First-principles data

| Formula | Space group | Case | expt. | Functional | Calculated band-gap energy [eV] |
|---|---|---|---|---|---|
| tetragonal MgGa3 | I4/mmm | - | - | LDA | 0.00 |
| triclinic ordered MgSn0.75Ge0.25N2 | P1 | - | - | HSE | 2.68 |
| MgZn3S2Se2 | C2 | - | - | DD-PBE0 | 3.27 |
| orthorhombic ordered In0.4Ga0.2Al0.4Sb | Imm2 | - | - | r²SCAN50 | 2.85 |
| CaYNO | P4/mmm | - | - | LDA | 0.51 |
| monoclinic TaNbV3 | Cm | under 6 GPa pressure | - | optB86b-vdW | 0.00 |
| monoclinic ordered MgSiP0.5Sb1.5 | C2 | - | - | OFR2 | 0.97 |
| monoclinic RhPt2Al2 | C2/m | - | - | AM05 | 0.00 |
| monoclinic ordered Cd0.5Hg0.5S | C2 | (010)-plane biaxial strain: +2.4%, cell clamped out of plane | - | r²SCAN | 1.16 |
| rhombohedral BaGe2 | R-3m | - | BaGe2 (orthorhombic, Pnma): band gap 1.0 eV | optPBE-vdW | 0.00 |
| ZrNbWPd | Immm | +2% uniaxial strain along [010] | - | HSE | 0.00 |
| CdI2-type HfS2 | - | - | band gap 2.01 eV (CdI2-type layered hexagonal, single crystal, 300 K, optical absorption) | GW (G0W0 from HSE06) | 2.18 |